DFT results

CaY$_3$Pt$_8$ (P3m1, No. 156) was studied in DFT (r2SCAN), where its calculated band gap equals 0.00 eV.
ThPa$_4$O$_{10}$ (R$\bar{3}$m, No. 166) was studied in hybrid DFT (HSE06), where its calculated band gap equals 1.20 eV.
Within hybrid DFT (HSE06), AlPSe$_2$S$_2$ (P222, No. 16) is found to have a calculated band gap of 2.50 eV.
Within hybrid DFT (HSE06), Ba2IrO4 (I4/mmm) is found to have a calculated band gap of 0.00 eV. In the lab, Ba2IrO4 (I4/mmm) shows a band gap of 0.11 eV (film, 295 K, optical absorption edge).
Within hybrid DFT (HSE06), Rb4NaI5 (R-3m) is found to have a calculated band gap of 4.77 eV.
Within hybrid DFT (HSE06), BaYCuSeS2 (Cmcm) is found to have a calculated band gap of 1.98 eV.
Rb3Ca2NpS6 (C2/m) was studied in hybrid DFT (HSE06), where its calculated band gap equals 1.91 eV.
Within hybrid DFT (HSE06), K3SrNp2O9 (P-3m1) is found to have a calculated band gap of 2.42 eV.
Within DFT (r2SCAN), Pt$_5$Cu$_4$Al (P4/mmm, No. 123) is found to have a calculated band gap of 0.00 eV.
Within hybrid DFT (HSE06), Rb$_3$K$_2$InI$_6$ (C2/m, No. 12) is found to have a calculated band gap of 3.72 eV.
Within DFT (r2SCAN), YCuGe$_2$ (P2$_1$/m, No. 11) is found to have a calculated band gap of 0.00 eV.
Fe3Co5 (Cmmm) was studied in DFT (r2SCAN), where its calculated band gap equals 0.00 eV.
β-Sr$_2$CrO$_4$ (Pna2$_1$, No. 33) was studied in hybrid DFT (HSE06), where its calculated band gap equals 3.58 eV. When Sr2CrO4 (I4/mmm) is measured, the band gap is 0.3 eV (film, in-plane optical conductivity).
Within DFT (r2SCAN), SrCa3Zn8 (R3m) is found to have a calculated band gap of 0.00 eV.
Within DFT (r2SCAN), PdCuAuGa (Pmmm, No. 47) is found to have a calculated band gap of 0.00 eV.
PbTcO4Cl (C2/m) was studied in hybrid DFT (HSE06), where its calculated band gap equals 3.08 eV.
Within r2SCAN+rVV10, CsCuPS$_4$ (I4/mcm, No. 140) is found to have a calculated band gap of 0.80 eV.
KScSnBr6 (P-31c) was studied in hybrid DFT (HSE06), where its calculated band gap equals 3.68 eV.
Within hybrid DFT (HSE06), RbLiIrCl6 (P312) is found to have a calculated band gap of 1.27 eV.
Within hybrid DFT (HSE06), Mn2TeSe3 (P-3m1) is found to have a calculated band gap of 0.00 eV.
FeOsO4 (I41md) was studied in hybrid DFT (HSE06), where its calculated band gap equals 1.33 eV.
Within DFT (r2SCAN), La$_2$Cu$_3$ZnSn$_4$ (P$\bar{4}$m2, No. 115) is found to have a calculated band gap of 0.00 eV.
Within hybrid DFT (HSE06), BiMgO$_3$ (P2$_1$/c, No. 14) is found to have a calculated band gap of 2.36 eV.
NaPuVBr$_6$ (P$\bar{3}$1c, No. 163) was studied in r2SCAN+U+rVV10, where its calculated band gap equals 1.10 eV.